{"compound": "monoclinic LaNbO4 (lanthanum niobate)", "space_group": "P2/c", "system": "in the YNbO4 lattice", "method": "HSE06@PBE", "calculated direct gap Eg,dir [eV]": 5.791, "experimental value": "LaNbO4 (C2/c): optical gap 4.35 eV (from a fit that allows for excitons, at an unstated temperature, by diffuse reflectance, on a powder)"}
{"compound": "tetragonal O2 Pb1 Se1 Zr1", "space_group": "P4/mmm", "method": "HSE06@PBE", "calculated direct gap Eg,dir [eV]": 1.464}